Ag2PSbSr2 (space group P-6m2); PBEsol; mean atomic volume: 25.1 Å³ per atom
CdHgZnTe3 (space group I4mm), at 1 GPa; SevenNet-0 (machine-learned potential); mean atomic volume: 27.0 Å³ per atom
RuNi3Co3Al (space group R3m); r²SCAN; mean atomic volume: 11.6 Å³ per atom
Fe4Mn4Pt (space group I4/mmm); PBEsol; mean atomic volume: 11.3 Å³ per atom
Cu2HgS4Ti (space group I-42m), uniaxial strain ∥ [100]: +0.75%; PBEsol; mean atomic volume: 19.7 Å³ per atom
Ba2InLi6 (space group P-3m1), uniaxial strain ∥ [0001]: +3%; LDA; mean atomic volume: 26.6 Å³ per atom
Cd5Ni2Zr (space group I4/mmm); MACE-MPA-0 (machine-learned potential); mean atomic volume: 18.6 Å³ per atom
In4Sb2SeSn (space group Ama2); PET-OMAD-S (machine-learned potential); mean atomic volume: 33.5 Å³ per atom
Ge2W (space group I4/mmm), ε_biax = +1.2% in the (001) plane; MS0; mean atomic volume: 15.1 Å³ per atom
Ag4GeS6Si (space group P1), uniaxial strain ∥ [100]: -2%; r²SCAN; mean atomic volume: 21.5 Å³ per atom
CI2Sc2 (space group P-3m1); vdW-DF3-opt1; mean atomic volume: 22.5 Å³ per atom
PdCuSn6 (space group R-3); HSE12; mean atomic volume: 23.7 Å³ per atom
Rh2RuSn3U3 (space group P-6), ε_biax = +0.5% in the (0001) plane; BEEF-vdW; mean atomic volume: 21.6 Å³ per atom
Cu3Ni3V2 (space group Pmmm), uniaxial strain ∥ [010]: +1.2%; PBEsol; mean atomic volume: 11.6 Å³ per atom
cubic spinel CoFe2O4, pressurized to 6 GPa; PET-OMat-S (machine-learned potential); mean atomic volume: 10.8 Å³ per atom
Al3Te4 (space group C2/m); LDA; mean atomic volume: 25.7 Å³ per atom
O4ScTa (space group Cmmm); rSCAN; mean atomic volume: 11.9 Å³ per atom
BaMnNiP2 (space group I-4m2); vdW-DF2; mean atomic volume: 19.9 Å³ per atom
Cu5F8In (space group C2/m); PET-MAD-S 1.6 (machine-learned potential) (remark: doubtful: it relaxed to a cell whose proportions differ from the given one's by over 8%); mean atomic volume: 13.8 Å³ per atom
CoLi5O2Se (space group P4/mmm); MACE-MPA-0 (machine-learned potential); mean atomic volume: 13.8 Å³ per atom
Ti2Co4GaAl (space group P4/mmm), P4/mmm order with 100% unlike pairs; PBEsol; mean atomic volume: 11.9 Å³ per atom
HgLi2S2SnTe2 (space group Ama2); PET-OMAD-S+D3(BJ) (machine-learned potential); mean atomic volume: 25.2 Å³ per atom
CoNiTa4 (space group Cccm); PET-OMat-S (machine-learned potential); mean atomic volume: 15.6 Å³ per atom
GeO4Zr (space group P4/nbm), ε_biax = +2% in the (001) plane; r2SCAN+D3(BJ); mean atomic volume: 10.5 Å³ per atom; vs lab value: unstrained GeO4Zr (I41/a): volume 10.41 Å³/atom (diffraction)
IrV (space group Pm-3m); PBEsol; mean atomic volume: 13.7 Å³ per atom; vs lab value: IrV (P4/mmm): volume 13.79 Å³/atom (diffraction)
C20H10N4O2 (space group P-1), pressurized to 2 GPa; r2SCAN+D3(BJ); mean atomic volume: 9.0 Å³ per atom; vs lab value: C20H10N4O2 (P-1) at ambient pressure: volume 10.30 Å³/atom (296 K, diffraction)
LaYAl2O6 (space group Imm2), at 9 GPa; SevenNet-0 (machine-learned potential); mean atomic volume: 10.3 Å³ per atom
L12 ZrIr3 (space group Pm-3m), at 2 GPa; r²SCAN; mean atomic volume: 15.4 Å³ per atom; vs lab value: ZrIr3 (Pm-3m) at ambient pressure: volume 15.33 Å³/atom (diffraction)
Zr4GaSi (space group I422), at 3 GPa; PBEsol; mean atomic volume: 18.8 Å³ per atom
BrCu2Ga4IS6 (space group P1), pressurized to 1.5 GPa; HSE06; mean atomic volume: 21.7 Å³ per atom
Al4As4GaP (space group R3m); PBEsol; mean atomic volume: 22.4 Å³ per atom
Ga2Pu (space group P6/mmm); r²SCAN; mean atomic volume: 20.1 Å³ per atom